{"formula": "rhombohedral ordered Si₀.₅Sn₀.₅", "sg": "R3̄m", "xc": "GFN1-xTB (tight binding)", "elastic constant C44 [GPa]": 12.66, "Poisson's ratio (Hill average)": 0.364, "Vickers hardness (empirical estimate) [GPa]": 2.385, "longitudinal speed of sound in a polycrystal [km/s]": 4.001, "transverse speed of sound in a polycrystal [km/s]": 1.852, "elastic Debye temperature [K]": 208.4}
{"formula": "Ca3Ag3PSb2", "sg": "P-6", "case": "on the lattice of Ca3Ag3PAs2", "xc": "DFT (PBEsol)", "remark": "doubtful", "elastic constant C44 [GPa]": 60.93, "Poisson's ratio (Hill average)": 0.293, "longitudinal speed of sound in a polycrystal [km/s]": 5.026, "transverse speed of sound in a polycrystal [km/s]": 2.719, "elastic Debye temperature [K]": 332.3}
{"formula": "cubic nickel monoselenide (NiSe)", "sg": "F4̄3m", "case": "on the lattice of CuSe", "xc": "DFT-LDA", "elastic constant C44 [GPa]": 24.55, "largest spin moment on one atom [μB]": 0.000, "Poisson's ratio (Hill average)": 0.368, "longitudinal speed of sound in a polycrystal [km/s]": 3.984, "transverse speed of sound in a polycrystal [km/s]": 1.820, "elastic Debye temperature [K]": 227.1}
{"formula": "rhombohedral Co₂Pd₂Fe", "sg": "R3m", "xc": "EAM (force field)", "elastic constant C44 [GPa]": 49.94, "Poisson's ratio (Hill average)": 0.354, "longitudinal speed of sound in a polycrystal [km/s]": 4.980, "transverse speed of sound in a polycrystal [km/s]": 2.365, "elastic Debye temperature [K]": 337.9}
{"formula": "In4AlBP6", "sg": "P3m1", "xc": "PET-OMAD-S (machine-learned potential)", "elastic constant C44 [GPa]": 29.12, "Poisson's ratio (Hill average)": 0.327, "Vickers hardness (empirical estimate) [GPa]": 4.308, "longitudinal speed of sound in a polycrystal [km/s]": 5.106, "transverse speed of sound in a polycrystal [km/s]": 2.591, "elastic Debye temperature [K]": 307.5}
{"formula": "NiHfO3", "sg": "R-3", "xc": "DFT (PBE)", "elastic constant C44 [GPa]": 67.59, "largest spin moment on one atom [μB]": 1.572, "Poisson's ratio (Hill average)": 0.321, "longitudinal speed of sound in a polycrystal [km/s]": 5.481, "transverse speed of sound in a polycrystal [km/s]": 2.816, "elastic Debye temperature [K]": 415.7}
{"formula": "Ge4S3Se", "sg": "R-3m", "xc": "PET-MAD-S 1.6 (machine-learned potential)", "elastic constant C44 [GPa]": 55.78}
{"formula": "L12 Ni₃Pt", "sg": "Pm3̄m", "xc": "DFT (PBE)", "elastic constant C44 [GPa]": 122.7, "largest spin moment on one atom [μB]": 0.729, "Poisson's ratio (Hill average)": 0.306, "longitudinal speed of sound in a polycrystal [km/s]": 5.079, "transverse speed of sound in a polycrystal [km/s]": 2.687, "elastic Debye temperature [K]": 388.3}
{"formula": "cubic scandium (Sc)", "sg": "Fm3̄m", "xc": "DFT (PBEsol)", "elastic constant C44 [GPa]": 35.39, "Poisson's ratio (Hill average)": 0.299, "longitudinal speed of sound in a polycrystal [km/s]": 5.262, "transverse speed of sound in a polycrystal [km/s]": 2.818, "elastic Debye temperature [K]": 326.8, "lab value": "Sc (P63/mmc): longitudinal speed of sound 5.57 km/s (polycrystal, transducer transit time), transverse speed of sound 3.07 km/s, Debye temperature 344 K (calorimetric, about 99.8% purity, specimen I, low-temperature calorimetry); Sc (α, P63/mmc): Poisson's ratio 0.279"}
{"formula": "B2 ZrRu", "sg": "Pm-3m", "xc": "DFT (PBE)", "elastic constant C44 [GPa]": 63.69, "Poisson's ratio (Hill average)": 0.309, "longitudinal speed of sound in a polycrystal [km/s]": 5.617, "transverse speed of sound in a polycrystal [km/s]": 2.952, "elastic Debye temperature [K]": 379.2}
{"formula": "trigonal TlAlPAs", "sg": "P3m1", "xc": "DFT (PBEsol)", "remark": "doubtful", "elastic constant C44 [GPa]": 23.70, "Poisson's ratio (Hill average)": 0.309, "longitudinal speed of sound in a polycrystal [km/s]": 4.214, "transverse speed of sound in a polycrystal [km/s]": 2.214, "elastic Debye temperature [K]": 252.8}
{"formula": "wurtzite indium monoantimonide", "xc": "DFT-LDA", "remark": "doubtful", "elastic constant C44 [GPa]": 17.18, "Poisson's ratio (Hill average)": 0.308, "Vickers hardness (empirical estimate) [GPa]": 3.119, "longitudinal speed of sound in a polycrystal [km/s]": 3.561, "transverse speed of sound in a polycrystal [km/s]": 1.875, "elastic Debye temperature [K]": 193.7, "lab value": "InSb (F-43m): Poisson's ratio 0.298 (isotropic average of measured elastic constants), longitudinal speed of sound 3.59 km/s (293 K), transverse speed of sound 1.91 km/s (293 K), Debye temperature 200 K (calorimetric, limit at 0 K); InSb (sphalerite, F-43m): Vickers hardness 220 kgf/mm² (square pyramid, H50)"}
{"formula": "δ-titanium(III) nitride", "xc": "DFT (PBEsol)", "elastic constant C44 [GPa]": 171.3, "lab value": "C44 163 GPa (cubic)"}
{"formula": "fluorite-type cobalt disilicide", "sg": "Fm3̄m", "xc": "r2SCAN meta-GGA", "elastic constant C44 [GPa]": 101.5, "lab value": "C44 84 GPa (single crystal, 298 K, ultrasonic)"}
{"formula": "bcc elemental potassium", "xc": "rev-vdW-DF2", "elastic constant C44 [GPa]": 2.71, "Poisson's ratio (Hill average)": 0.367, "lab value": "C44 1.9 GPa, Poisson's ratio 0.381 (Voigt-Reuss-Hill average of measured elastic constants)"}
{"formula": "BiRuO3", "sg": "R3c", "xc": "MACE-MPA-0 (machine-learned potential)", "elastic constant C44 [GPa]": 48.17}